DFT results

Compound, Space group, Functional, Average volume per atom [A^3/atom], experiment
W4Mo5, #139, DFT (r2SCAN), 15.8, -
C19H15BrN2O, P-1, r2SCAN+rVV10, 10.1, -
GdPd, #63, DFT (r2SCAN), 22.9, volume 22.41 Å³/atom (diffraction)
TlAgF3, Pm-3m, DFT (r2SCAN), 16.4, -
Sc4In3Sn, #51, DFT (r2SCAN), 22.4, -
Sr3CaAl8, #156, DFT (r2SCAN), 23.1, -
TiTaMo6, #38, DFT (r2SCAN), 15.9, -
W7Co6, #166, DFT (r2SCAN), 13.0, -
LiTlPtF6, #163, DFT (r2SCAN), 16.3, -
Li3TlMg4F12, Im-3, DFT (r2SCAN), 10.8, -
Mg3InGa12, #123, DFT (r2SCAN), 18.4, -
CuInHfSe4, #74, DFT (r2SCAN), 23.8, -